Simulation summary

ClO$_2$F (space group Cc, no. 9) by r2SCAN+rVV10 shifted to the HSE06 gap => long-wavelength refractive index 1.64, high-frequency relative permittivity 2.70, optical constant n at 589 nm 1.67, optical birefringence (λ → ∞) 0.308, optical birefringence at 589 nm 0.330, Abbe no. 35
Rb$_2$AgVS$_4$ (space group Fddd, no. 70) by r2SCAN+rVV10 shifted to the HSE06 gap => long-wavelength refractive index 2.23, high-frequency relative permittivity 4.96, optical constant n at 589 nm 2.46, optical birefringence (λ → ∞) 0.152, optical birefringence at 589 nm 0.186, E$_{onset}$ (direct absorption, α = 1/μm) 2.51 eV
K$_3$AuO$_2$ (space group P4$_2$/mnm, no. 136) by r2SCAN shifted to the HSE06 gap => long-wavelength refractive index 1.81, high-frequency relative permittivity 3.29, optical constant n at 589 nm 1.87, optical birefringence (λ → ∞) 0.072, optical birefringence at 589 nm 0.082, Abbe no. 18
CsLi$_2$TeI (space group I4mm, no. 107) by r2SCAN+rVV10 shifted to the HSE06 gap => long-wavelength refractive index 1.99, high-frequency relative permittivity 3.95, optical constant n at 589 nm 2.07, optical birefringence (λ → ∞) 0.005, optical birefringence at 589 nm 0.010, Abbe no. 17
UH12C8O6 (space group P-1) by r2SCAN+rVV10 shifted to the HSE06 gap => long-wavelength refractive index 1.70, high-frequency relative permittivity 2.89, optical constant n at 589 nm 1.72, optical birefringence (λ → ∞) 0.051, optical birefringence at 589 nm 0.056, Abbe no. 45
TlBa$_4$SbO$_8$ (space group Cmmm, no. 65) by r2SCAN shifted to the HSE06 gap => long-wavelength refractive index 1.99, high-frequency relative permittivity 3.95, optical constant n at 589 nm 2.04, optical birefringence (λ → ∞) 0.092, optical birefringence at 589 nm 0.104, Abbe no. 28
CeInTe$_2$ (space group R$\bar{3}$m, no. 166) by r2SCAN+rVV10 shifted to the HSE06 gap => long-wavelength refractive index 3.31, high-frequency relative permittivity 10.9, optical constant n at 589 nm 3.94, optical birefringence (λ → ∞) 0.073, optical birefringence at 589 nm 0.180, E$_{onset}$ (direct absorption, α = 1/μm) 0.92 eV
C$_8$H$_{10}$O$_4$ (space group P$\bar{1}$, no. 2) by r2SCAN+rVV10 shifted to the HSE06 gap => long-wavelength refractive index 1.79, high-frequency relative permittivity 3.20, optical constant n at 589 nm 1.89, optical birefringence (λ → ∞) 0.660, optical birefringence at 589 nm 0.873, E$_{onset}$ (direct absorption, α = 1/μm) 3.36 eV
C$_{10}$H$_{19}$N$_2$O$_4$P (space group P2$_1$, no. 4) by r2SCAN+rVV10 shifted to the HSE06 gap => long-wavelength refractive index 1.57, high-frequency relative permittivity 2.48, optical constant n at 589 nm 1.59, optical birefringence (λ → ∞) 0.071, optical birefringence at 589 nm 0.074, Abbe no. 64
TaMnRuGe (space group F-43m) by r2SCAN shifted to the HSE06 gap => long-wavelength refractive index 4.59, high-frequency relative permittivity 21.0, optical constant n at 589 nm 5.69, E$_{onset}$ (direct absorption, α = 1/μm) 1.71 eV, theoretical excess of the optical onset over the energy gap 1.07 eV, E$_{onset}$ (direct absorption, α = 10/μm) 2.21 eV
NiIn$_2$S$_4$ (space group Imma, no. 74) by r2SCAN shifted to the HSE06 gap => long-wavelength refractive index 2.71, high-frequency relative permittivity 7.35, optical constant n at 589 nm 3.14, optical birefringence (λ → ∞) 0.075, optical birefringence at 589 nm 0.218, E$_{onset}$ (direct absorption, α = 1/μm) 2.16 eV
AcCoIrO$_6$ (space group P312, no. 149) by r2SCAN+U shifted to the HSE06 gap => long-wavelength refractive index 2.58, high-frequency relative permittivity 6.64, optical constant n at 589 nm 3.38, optical birefringence (λ → ∞) 0.069, optical birefringence at 589 nm 0.372, E$_{onset}$ (direct absorption, α = 1/μm) 1.89 eV
CsWO2F3 (space group Imma) by r2SCAN shifted to the HSE06 gap => long-wavelength refractive index 1.65, high-frequency relative permittivity 2.72, optical constant n at 589 nm 1.67, optical birefringence (λ → ∞) 0.188, optical birefringence at 589 nm 0.205, Abbe no. 46
GaPSeS$_3$ (space group P1, no. 1) by r2SCAN shifted to the HSE06 gap => long-wavelength refractive index 2.37, high-frequency relative permittivity 5.62, optical constant n at 589 nm 2.49, optical birefringence (λ → ∞) 0.092, optical birefringence at 589 nm 0.099, Abbe no. 16
Al2TeSe4 (space group I4/m) by r2SCAN+rVV10 shifted to the HSE06 gap => long-wavelength refractive index 2.86, high-frequency relative permittivity 8.18, optical constant n at 589 nm 3.24, optical birefringence (λ → ∞) 0.682, optical birefringence at 589 nm 1.043, E$_{onset}$ (direct absorption, α = 1/μm) 2.58 eV
Ca$_2$MgFe(CO$_3$)$_4$ (space group P$\bar{1}$, no. 2) by r2SCAN+U shifted to the HSE06 gap => long-wavelength refractive index 1.69, high-frequency relative permittivity 2.85, optical constant n at 589 nm 1.71, optical birefringence (λ → ∞) 0.200, optical birefringence at 589 nm 0.212, Abbe no. 53
C16H38N4O4 (space group P-1) by r2SCAN+rVV10 shifted to the HSE06 gap => long-wavelength refractive index 1.59, high-frequency relative permittivity 2.52, optical constant n at 589 nm 1.60, optical birefringence (λ → ∞) 0.063, optical birefringence at 589 nm 0.067, Abbe no. 65
Li$_2$MnZrS$_4$ (space group P2/m, no. 10) by r2SCAN shifted to the HSE06 gap => long-wavelength refractive index 2.64, high-frequency relative permittivity 6.97, optical constant n at 589 nm 3.12, optical birefringence (λ → ∞) 0.293, optical birefringence at 589 nm 0.764, E$_{onset}$ (direct absorption, α = 1/μm) 1.99 eV
MgWO$_4$ (space group C2/c, no. 15) by r2SCAN shifted to the HSE06 gap => long-wavelength refractive index 2.06, high-frequency relative permittivity 4.24, optical constant n at 589 nm 2.11, optical birefringence (λ → ∞) 0.147, optical birefringence at 589 nm 0.158, Abbe no. 31 [experiment: MgWO4 (P2/c): refractive index 1.988 (at 633 nm, least principal value, prism coupler)]
Ca$_2$MgH$_6$ (space group P$\bar{3}$m1, no. 164) by r2SCAN shifted to the HSE06 gap => long-wavelength refractive index 2.09, high-frequency relative permittivity 4.37, optical constant n at 589 nm 2.18, optical birefringence (λ → ∞) 0.028, optical birefringence at 589 nm 0.035, Abbe no. 16
C$_2$H$_7$BF$_4$N$_4$O (space group P2$_1$/c, no. 14) by r2SCAN+rVV10 shifted to the HSE06 gap => long-wavelength refractive index 1.54, high-frequency relative permittivity 2.36, optical constant n at 589 nm 1.55, optical birefringence (λ → ∞) 0.165, optical birefringence at 589 nm 0.174, Abbe no. 52
PdGeTeO$_6$ (space group P$\bar{3}$1c, no. 163) by r2SCAN shifted to the HSE06 gap => long-wavelength refractive index 2.11, high-frequency relative permittivity 4.47, optical constant n at 589 nm 2.21, optical birefringence (λ → ∞) 0.014, optical birefringence at 589 nm 0.044, Abbe no. 13
SrLaMnWO$_6$ (space group I$\bar{4}$, no. 82) by r2SCAN+U shifted to the HSE06 gap => long-wavelength refractive index 2.23, high-frequency relative permittivity 4.98, optical constant n at 589 nm 2.38, optical birefringence (λ → ∞) 0.120, optical birefringence at 589 nm 0.127, E$_{onset}$ (direct absorption, α = 1/μm) 2.07 eV
C$_{10}$H$_{13}$BiCl$_2$O$_2$ (space group P$\bar{1}$, no. 2) by r2SCAN+rVV10 shifted to the HSE06 gap => long-wavelength refractive index 1.82, high-frequency relative permittivity 3.32, optical constant n at 589 nm 1.87, optical birefringence (λ → ∞) 0.113, optical birefringence at 589 nm 0.122, Abbe no. 24
CuNiFe4O8 (space group C2/m) by r2SCAN+U shifted to the HSE06 gap => long-wavelength refractive index 2.24, high-frequency relative permittivity 5.02, optical constant n at 589 nm 2.38, optical birefringence (λ → ∞) 0.084, optical birefringence at 589 nm 0.097, E$_{onset}$ (direct absorption, α = 1/μm) 2.51 eV
C$_{26}$H$_{30}$Cl$_2$F$_2$N$_4$O$_2$Pd (space group P$\bar{1}$, no. 2) by r2SCAN+rVV10 shifted to the HSE06 gap => long-wavelength refractive index 1.77, high-frequency relative permittivity 3.12, optical constant n at 589 nm 1.81, optical birefringence (λ → ∞) 0.236, optical birefringence at 589 nm 0.270, Abbe no. 24
LaCuSnS$_3$ (space group P2$_1$/m, no. 11) by r2SCAN shifted to the HSE06 gap => long-wavelength refractive index 2.79, high-frequency relative permittivity 7.79, optical constant n at 589 nm 3.11, optical birefringence (λ → ∞) 0.066, optical birefringence at 589 nm 0.117, E$_{onset}$ (direct absorption, α = 1/μm) 2.05 eV
half-Heusler HfNiSn (space group F-43m) by r2SCAN shifted to the HSE06 gap => long-wavelength refractive index 4.28, high-frequency relative permittivity 18.3, optical constant n at 589 nm 4.51, E$_{onset}$ (direct absorption, α = 1/μm) 1.50 eV, theoretical excess of the optical onset over the energy gap 1.04 eV, E$_{onset}$ (direct absorption, α = 10/μm) 1.63 eV
C$_8$H$_8$Cl$_3$N$_3$O$_4$S$_2$ (space group P$\bar{1}$, no. 2) by r2SCAN+rVV10 shifted to the HSE06 gap => long-wavelength refractive index 1.77, high-frequency relative permittivity 3.14, optical constant n at 589 nm 1.81, optical birefringence (λ → ∞) 0.274, optical birefringence at 589 nm 0.323, Abbe no. 24
AgPbCuO4 (space group Imma) by r2SCAN shifted to the HSE06 gap => long-wavelength refractive index 3.09, high-frequency relative permittivity 9.53, optical constant n at 589 nm 3.06, optical birefringence (λ → ∞) 1.026, optical birefringence at 589 nm 1.554, E$_{onset}$ (direct absorption, α = 1/μm) 1.38 eV
C$_{24}$H$_{40}$N$_2$Si$_2$ (space group P$\bar{1}$, no. 2) by r2SCAN+rVV10 shifted to the HSE06 gap => long-wavelength refractive index 1.68, high-frequency relative permittivity 2.82, optical constant n at 589 nm 1.72, optical birefringence (λ → ∞) 0.220, optical birefringence at 589 nm 0.260, Abbe no. 25
W$_2$O$_3$(PO$_4$)$_2$ (space group Pnnm, no. 58) by r2SCAN shifted to the HSE06 gap => long-wavelength refractive index 1.96, high-frequency relative permittivity 3.83, optical constant n at 589 nm 2.02, optical birefringence (λ → ∞) 0.106, optical birefringence at 589 nm 0.108, Abbe no. 22